First-principles data

Compound, Symmetry, System, observed, Functional, Remark, Top optical phonon [cm-1]
alpha′-Ag3In, Pm-3m, -, -, PET-OMAD-S (machine-learned potential), without LO-TO splitting, 158
anatase TiO2, -, -, "highest zone-centre phonon 639 cm⁻¹ (anatase, powder, Raman)", PBE, without LO-TO splitting, 602
Nb2VRe, P2/m, +1% uniaxial strain along [010], -, PBEsol, without LO-TO splitting, 284
hawleyite (CdS), -, -0.75% biaxial strain in the (111) plane, "CdS (F-43m): highest zone-centre phonon 246 cm⁻¹ (film, 4.1 nm, 100 K, in situ resonant Raman)", PBE, without LO-TO splitting, 220
willemite-II Si3N4, -, -, Si3N4 (P63/m): highest zone-centre phonon 1047 cm⁻¹ (Raman), SevenNet-0 (machine-learned potential), without LO-TO splitting, 916
MnS, Fm-3m, -, "MnS (rock salt, Fm-3m): highest zone-centre phonon 185 cm⁻¹ (infrared reflectance)", PBE, without LO-TO splitting, 227
AgCuSe, Cmcm, +1.8% shear strain between [001] and [100], -, MACE-MPA-0+D3(BJ) (machine-learned potential), without LO-TO splitting, 239
TiCuAl2, Pmn21, -, -, PET-OMat-S (machine-learned potential), without LO-TO splitting, 397
Ni3In3Sn2, Pm, -, -, PET-OMat-S (machine-learned potential), without LO-TO splitting, 214
Ga3AlN3P, P3m1, -, -, PET-MAD-S 1.6 (machine-learned potential), without LO-TO splitting, 746
Na3AsS3, R3c, -, -, SevenNet-0 (machine-learned potential), without LO-TO splitting, 346
WRhCo2, P4/mmm, -, -, PET-OMat-S (machine-learned potential), without LO-TO splitting, 237